Calculated properties

1. GeSi3 (Pmn21), +1.5% biaxial strain in the (001) plane, other dimensions held: DFT (PBEsol) avg. NN distance r_NN 2.384 Å, shortest Ge–X distance (X in the first shell) 2.414 Å, longest Ge–X distance (X = first-shell neighbor) 2.427 Å
2. orthorhombic W₃ReS₈ (Pmm2), +1.2% [001] uniaxial strain: DFT-LDA N(E) within ~0.4 eV of E_F 0.219 states/eV per atom
3. Hg3S2Se (Cm): MACE-MPA-0 (machine-learned potential) (remark: without LO-TO splitting) ω_max(Γ) 249 cm-1
4. rhombohedral ordered InSe₀.₅S₀.₅ (R3m): r²SCANh calculated lowest direct bandgap 1.376 eV
5. tetragonal Pb₃CdTe₄ (I4/mmm): r2SCAN meta-GGA ρ_calc 7.771 g cm⁻³, avg. NN distance r_NN 3.150 Å, lattice parameter a 6.450 Å, lattice parameter c 25.57 Å
6. tetragonal Hg₂FI (I4mm): DFT (PBEsol) lowest optical phonon frequency at Γ (imaginary shown as negative) -38.88 cm-1, average ε_∞ 5.997, directionally averaged long-wavelength refractive index 2.449, linear birefringence (e-ray index minus o-ray index) 0.515
7. monoclinic Ru₂Pd₂GeSi₃ (Pm): DFT (PBEsol) formation enthalpy -0.58 eV atom⁻¹
8. orthorhombic SnSO₄ (tin(II) sulfate) (Pnma), at p = 6 GPa: rVV10 lattice parameter a 8.237 Å, b lattice parameter 5.298 Å, lattice parameter c 6.805 Å, ρ_calc 4.804 g cm⁻³, avg. NN distance r_NN 1.657 Å, shortest O–X distance (X in the first shell) 1.480 Å [observed: SnSO4 (Pnma): a = 8.799, b = 5.319, c = 7.115 Å (diffraction, on the paper's own axes); SnSO4 (Pnma) at ambient pressure: density = 4.15 g/cm³ (experimental, not X-ray)]
9. NbS2 (P63/mmc), on the lattice of NbSe2: rVV10 N(E) within ~0.2 eV of E_F 1.097 states/eV per atom, G_Hill 15.35 GPa, E_Hill 37.16 GPa, C11 119.1 GPa, C12 40.75 GPa, C13 -2.27 GPa
10. B2 ruthenium monoaluminide (Pm3̄m): DFT (PBE) lattice parameter a 3.003 Å, ρ_calc 7.853 g cm⁻³, avg. NN distance r_NN 2.601 Å [observed: a = 2.992 Å (diffraction), density = 7.87 g/cm³ (CsCl type (B2), theoretical density)]
11. beta-trilithium vanadate: HSE06 hybrid DFT calculated lowest direct bandgap 5.666 eV [observed: optical gap = 3.87 eV (single crystal, UV-visible transmission edge)]
12. rhombohedral ordered In₀.₅Ga₀.₅Bi (R3m): PET-OMAD-S (machine-learned potential) V/N 34.8 Å³/atom
13. cubic ZrOS (zirconium oxide sulfide) (F4̄3m): HSE06@PBE calculated band gap E_g 2.68 eV
14. triclinic Ge₂HfSiN₄O₂ (P1): DFT (PBE) lattice parameter a 5.221 Å, b lattice parameter 5.712 Å, lattice parameter c 5.726 Å, ρ_calc 4.832 g cm⁻³, avg. NN distance r_NN 1.768 Å, shortest Ge–X distance (X in the first shell) 1.785 Å
15. rhombohedral SnSi₆C₇ (R3m), at p = 4 GPa: DFT (PBE) orientationally averaged effective hole mass (harmonic average) 0.624 m_e
16. Mg6WSeO12 (R-3): DFT (PBEsol) V/N 10.5 Å³/atom
17. orthorhombic VGeSi (Fdd2): SCAN N(E) within ~0.2 eV of E_F 0.533 states/eV per atom
18. trigonal ScAl₄GaN₆ (P3m1): DFT-LDA V/N 11.0 Å³/atom
19. tetragonal BaTiO₃ (barium metatitanate) (P4mm), constrained to the PbTiO₃ lattice: GW (G0W0@PBEsol) calculated lowest direct bandgap 4.554 eV [observed: unstrained BaTiO3 (P4mm): smallest direct gap = 3.05 eV (298 K, optical absorption)]
20. Ga2Al2Sb3As (R3m), -0.5% biaxial strain in the (11-20) plane: DFT (PBE) E_strained − E_unstrained 0.528 meV atom⁻¹, average in-plane normal stress (+ tensile, − compressive) -0.544 GPa
21. orthorhombic PtNi₃ (Pmmm): DFT (PBEsol) V/N 11.7 Å³/atom
22. trigonal AlB₂N₂P (P3m1): DFT (PBEsol) (remark: doubtful) average ε_∞ 6.765, directionally averaged long-wavelength refractive index 2.601
23. hexagonal LiNa₂CuSe₂ (P6̄m2), +0.5% isotropic strain within the (0001) plane: SevenNet-l3i5 (machine-learned potential) (remark: without LO-TO splitting) ω_max(Γ) 416 cm-1
24. half-Heusler titanium cobalt antimonide, at p = 6 GPa: rev-vdW-DF2 V/N 16.5 Å³/atom
25. hexagonal CeAuSn (P6₃mc): r2SCAN meta-GGA (remark: doubtful: it includes the strain energy of another functional's geometry) formation enthalpy -0.85 eV atom⁻¹
26. monoclinic AgAlTe₂ (silver aluminum ditelluride) (Pm), [100] axis strained by +3%, remaining dimensions unchanged: DFT-LDA calculated band gap E_g 0.00 eV [observed: unstrained AgAlTe2 (I-42d): band gap = 2.35 eV]
27. hexagonal BaSrMn₂O₆ (P6̄m2), FM spin arrangement: SCAN calculated band gap E_g 1.24 eV
28. ZrCo6Ge3Si3 (P-6m2), at 6 GPa: DFT (PBEsol) N(E) within ~0.4 eV of E_F 0.642 states/eV per atom
29. trigonal Cr₂WHfN₄ (P3m1), -2% isotropic strain within the (0001) plane: DFT (PBE) (remark: doubtful) calculated band gap E_g 0.00 eV
30. orthorhombic HfMoP₂ (Imm2): revTPSS DOS at the Fermi level 0.147 states/eV per atom
31. TiZrS₂Se₂, nanosheet: DFT (PBE) avg. NN distance r_NN 2.521 Å, thickness d from the bottommost to the topmost atom 3.272 Å, lattice parameter a 3.597 Å, b lattice parameter 6.254 Å, Zr-site bond length averaged over the 6 nearest neighbours 2.635 Å
32. tetragonal Sr₂MgWO₆ (strontium magnesium tungstate) (I4/m), +0.8% [001] uniaxial strain: HSE06@PBE calculated band gap E_g 4.86 eV [observed: unstrained Sr2MgWO6 (I4/m): optical gap = 3.6 eV (at room temperature, from the onset of optical absorption)]